{"compound": "strontium zirconium oxide (SrZrO₃)", "space_group": "Cmcm", "system": "(001) surface plane", "method": "r2SCAN", "surface energy [J/m2]": 1.2}
{"compound": "Ti10Sn3Sb3", "space_group": "P-62m", "system": "(10-12) surface", "method": "PBEsol", "work function [eV]": 4.2}
{"compound": "Cu₂CdSiTe₂Se₂", "space_group": "C2", "system": "temperature: 600, bands: hse06, carriers: electrons, doping: 19", "method": "strained cells' levels (r²SCAN, without spin-orbit coupling)", "electrons' deformation potential [eV]": 5.9}
{"compound": "(101) Hf₂Ti₂N₃ surface", "space_group": "C2/m", "method": "r2SCAN", "work function [eV]": 2.8}
{"compound": "Li₃AuO₃", "space_group": "P4₂/mnm", "method": "r²SCAN+rVV10", "volume [Å³/atom]": 10, "observed": "volume 10.60 Å³/atom (diffraction)"}
{"compound": "(001) La₂OS₂ surface", "space_group": "P2₁/c", "method": "r2SCAN", "surface energy [J/m2]": 0.8}
{"compound": "warwickite MgScO(BO₃)", "method": "an optimally tuned hybrid (PBE-based)", "calculated excess of the least direct gap over the band gap, by the optimally tuned hybrid [eV]": 0.00, "tuned share of exact exchange at short range [%]": 28.3, "spread of the Wannier function that it's tuned on [Å²]": 1.07}
{"compound": "Sc₂GeTe₄", "space_group": "C2/m", "system": "temperature: 300, bands: hse06, carriers: holes, doping: 19", "method": "phonons at Γ and the response to a field (r²SCAN+rVV10)", "static permittivity, as AMSET was given it": 51.7, "polar phonon's effective energy [meV]": 20}
{"compound": "B-holmia", "method": "HSE06", "remark": "4f levels left out", "calculated least direct gap [eV]": 5.86, "observed": "Ho2O3 (Ia-3): band gap 5.42 eV"}
{"compound": "AgIn₂PSe₂", "space_group": "I4̄m2", "method": "Boltzmann equation in r²SCAN+rVV10", "share of the lattice thermal conductivity that is tunnelling between modes at 300 K by the Boltzmann equation in r2SCAN [%]": 8.41, "ratio of the best direction's lattice thermal conductivity to the worst's at 300 K by the Boltzmann equation in r2SCAN": 2.71, "lattice thermal conductivity in its worst direction at 300 K by the Boltzmann equation in r2SCAN [W/(m K)]": 0.57, "mean width of the phonons, as a share of their frequency, at 300 K by the Boltzmann equation in r2SCAN [%]": 4.87, "mean lattice thermal conductivity in r2SCAN with dispersion forces at 300 K [W/(m K)]": 1.2}
{"compound": "CaZrTi₂O₇", "space_group": "P1̄", "method": "r²SCAN+rVV10", "calculated band gap [eV]": 3.4}
{"compound": "(112̄6) ScNbPd₂Sn₂ surface", "space_group": "R3m", "method": "r2SCAN", "remark": "may be polar", "surface energy [J/m2]": 1.6}
{"compound": "KSnAs", "space_group": "P63mc", "method": "r²SCAN, of the electrons alone, at long wavelengths", "birefringence": 0.665, "refractive index": 2.969}
{"compound": "AgHg₂AlTe₄", "space_group": "I4̄", "method": "r2SCAN", "bulk modulus [GPa]": 43}
{"compound": "Nd₂Ru₃Pd", "space_group": "R3̄m", "method": "r2SCAN", "bulk modulus [GPa]": 152}
{"compound": "(110) MgZnPtO₄ surface", "space_group": "P4₁22", "method": "r2SCAN", "surface energy [J/m2]": 1.6}
{"compound": "MnFe₂Co", "space_group": "F4̄3m", "method": "r²SCAN, with independent particles", "film's extinction coefficient k at 193 nm": 1.75, "film's refractive index n at 193 nm": 0.87, "thickness for an optical density of 3 at 193 nm [nm]": 65}
{"compound": "(201) BaCu₃As₂ surface", "space_group": "C2/m", "method": "r2SCAN", "surface energy [J/m2]": 0.7}
{"compound": "CaMg4Cu2", "space_group": "P42/mnm", "method": "r2SCAN", "magnetic moment [μB/atom]": 0.0}
{"compound": "Sr₂Au₉Zn₃", "space_group": "C222", "method": "r²SCAN+rVV10", "density [g/cm³]": 13.38, "energy above competing phases [meV/atom]": 12, "cohesive energy [eV/atom]": 3.54, "states at Fermi level [per eV per atom]": 0.25}
{"compound": "PrNiZn", "space_group": "P-62m", "system": "(10-12) surface, no spin", "method": "r2SCAN", "work function [eV]": 3.1}
{"compound": "marcasite-type nickel diantimonide", "method": "the Boltzmann equation for a metal (on r²SCAN's electron-phonon coupling, with PBEsol's spin-orbit correction)", "mean free path of electrons at 300 K [nm]": 11.8, "phonon-limited resistivity at 300 K [μΩ cm]": 15.15, "resistivity at 300 K of a square wire 8 nm wide in r2SCAN, with any correction for spin-orbit coupling [μΩ cm]": 27.1, "Drude lifetime of the electrons at 300 K in r2SCAN, with any correction for spin-orbit coupling [fs]": 15.1, "ratio of the highest to the lowest resistivity by direction in r2SCAN, with any correction for spin-orbit coupling": 1.29, "phonon-limited resistivity at 300 K along the best direction in r2SCAN, with any correction for spin-orbit coupling [μΩ cm]": 13.06}
{"compound": "MnSn(PO₄)₂", "space_group": "P2₁/m", "method": "r²SCAN+U", "shear modulus [GPa]": 38, "Young's modulus [GPa]": 89}
{"compound": "Co2Te3O8", "space_group": "C2/c", "method": "r²SCAN+U+rVV10", "shear modulus [GPa]": 32, "Young's modulus [GPa]": 81}